Crystal	Space group	Case	lab value	Functional	Remark	Result
Pt7Ge	Fm-3m	-	-	r²SCAN	-	density of states within about 0.4 eV of the Fermi energy 0.918 states/eV per atom
cubic ZrPtPdIn	F-43m, no. 216	neutral Zr_Pt center, 32 atoms per supercell, pure elements as reference	-	MS0	doubtful: it includes the strain energy of another functional's geometry	defect formation energy 2.2 eV
Rb2KRhF6	Fm-3m	-	volume 17.48 Å³/atom (diffraction)	GGA-PBEsol	-	V/N 17 Å³/atom
NbAsO5	P4/n	(100) surface, 9.9 Å film	-	HSE	-	conduction band minimum below the vacuum level 4.9 eV
monoclinic Ta₄WC₅	C2/m, no. 12	(100)-oriented surface, 18.0 Å thick	-	vdW-DF3-opt2	-	workfunction 4.6 eV
MnZnF4	P21/c	-	-	r²SCAN	not the ground state; doubtful	directionally averaged hole effective mass (harmonic mean) 2.470 m_0
trigonal Ba₂BO₃Br	P-3m1, no. 164	Ge_B center, 1/6 substitution	-	r²SCAN	-	M_tot per cell 1 μB; maximum atom-resolved spin moment 0.293 μB
Hf₂TaSi₂	-	(100) slab, ca. 14 Å thick, in the ordered crystal's own setting, outermost Hf sites occupied by Ti	-	GGA-PBEsol	-	magnetization M 0.0 μ_B/atom
trigonal NiCu₂	P-3m1, no. 164	(0001)-oriented surface, 6.1 Å thick	-	r²SCAN	-	surface energy per unit area 1.7 J m-2
tetragonal MgY₄Te₅	I4/m, no. 87	(001)-oriented surface, 9.1 Å thick	-	HSE	-	theoretical energy band gap 0.0 eV
TaSn2SSe5	P3m1	-	-	r²SCAN+D3(BJ)	-	density of states within about 0.4 eV of the Fermi energy 0.233 states/eV per atom
orthorhombic Na₂LiNb₃Rh₃In₃	Imm2, no. 44	-	-	GGA-PBEsol	doubtful	conduction-band effective mass 0.21 m_0
tetragonal ordered ZrPdAgIn₀.₅Al₀.₅	P-4m2, no. 115	neutral In_Pd center, 32-atom host supercell	-	HSE	-	density of states within about 0.4 eV of the Fermi energy 0.251 states/eV per atom
tetragonal RuPt	P4/nmm, no. 129	Al_Pt center, 1/16 substitution	-	r²SCAN	-	energy of substitution -1.7 eV
tetragonal Mn₄Co₃Ni	I4/mmm, no. 139	(100)-oriented surface, 10.0 Å thick	-	GGA-PBEsol	-	workfunction 4.8 eV
orthorhombic Gd₃SbO₇	Cmcm, no. 63	-	-	r²SCAN50	-	theoretical largest energy gap near the Fermi level 8.261 eV; theoretical HOMO-LUMO gap 8.261 eV; maximum atom-resolved spin moment 6.978 μB
monoclinic ordered Sn₀.₅Ge₀.₅Se₀.₅Te₀.₅	Cc, no. 9	(010)-oriented surface, 4.2 Å thick	-	MACE-MPA-0 (machine-learned potential)	-	surface energy per unit area 0.1 J m-2
orthorhombic ordered Cd₀.₈Hg₀.₂Se₀.₂Te₀.₈	Imm2, no. 44	-	-	HSE	-	formation energy -0.6 eV/atom
triclinic Na₂SVO₄F₃	P-1, no. 2	neutral antisite vanadium on the S sublattice, 44-atom host supercell	-	r²SCAN	-	M_tot per cell 7 μB; maximum atom-resolved spin moment 1.593 μB
BaNiGe	-	(001) slab, ca. 8 Å thick, in the ordered crystal's own setting, outermost Ge sites occupied by Sn	-	HISS	-	density of states within about 0.2 eV of the Fermi energy 0.548 states/eV per atom
tetragonal LiAg₃Br₄	I-42m, no. 121	neutral V_Ag center (site 2 of 2), 32 atoms per supercell, pure elements as reference	-	PET-OMAD-S+D3(BJ) (machine-learned potential)	-	defect formation energy 0.3 eV
CoGeO3	C2/c	(001) surface, 4.9 Å film	-	r²SCAN	-	magnetization M 0.6 μ_B/atom
cubic HfRuCoAl	F-43m, no. 216	(110)-oriented surface, 4.3 Å thick	-	HSE	doubtful: it includes the strain energy of another functional's geometry	surface energy per unit area 2.5 J m-2
trigonal Pt₂AuTe₃	P-3m1, no. 164	S_Te center, 1/18 substitution	-	WC	-	density of states within about 0.4 eV of the Fermi energy 0.392 states/eV per atom
Sn2CdHgS4	P2/m	-	-	r²SCAN	-	V/N 26 Å³/atom
monoclinic SrPb₂Se₃	C2/m, no. 12	-	-	HSE	-	V/N 30 Å³/atom
orthorhombic ordered K₀.₅Rb₀.₅AgO₂	Amm2, no. 38	-	-	MACE-MPA-0 (machine-learned potential)	-	V/N 21 Å³/atom
HfZr4Zn5	P4/mmm	-	-	r²SCAN+rVV10	-	density of states within about 0.4 eV of the Fermi energy 0.419 states/eV per atom
rhombohedral Pt₄CuAl₇	R3m, no. 160	neutral V_Pt center (site 3 of 4), 48-atom host supercell	-	r²SCAN	-	density of states within about 0.4 eV of the Fermi energy 0.366 states/eV per atom
trigonal ordered Pb₂SnSe₂.₅Te₀.₅	P3m1, no. 156	neutral Se_Sn center (site 2 of 2), 36 atoms per supercell, pure elements as reference	-	r²SCAN	-	defect formation energy 1.5 eV
monoclinic ordered PbS₀.₅Se₀.₅	Pm, no. 6	Cl_S center (site 2 of 3), 1/6 substitution	-	HSE	doubtful	energy of substitution -0.1 eV
cubic InSnBi	F-43m, no. 216	(110)-oriented surface, 10.3 Å thick	-	r²SCAN	-	density of states within about 0.2 eV of the Fermi energy 0.481 states/eV per atom